Formula, Space group, Method, Result, expt.
CoSnNi6, P4/mmm, GGA-PBEsol, net spin moment 0.48 μB per atom, -
NbW2S6, No. 8, r²SCAN+D3(BJ), mean bond length between the Nb site and its 6 nearest neighbours 2.451 Å, -
LiCa2AgP2, No. 187, AM05, average volume per atom 19.6 A^3/atom, -
anti-ThCr2Si2-type Gd2BiO2, -, GGA-PBEsol, lattice parameter a 3.871 Å; lattice parameter c 13.49 Å; calculated density 9.127 g cm⁻³; mean nearest-neighbour (NN) spacing 2.502 Å; shortest center-to-vertex distance in the Gd coordination polyhedron 2.243 Å; longest Gd bond length in the first coordination shell 2.243 Å, a = 3.918 Å (powder)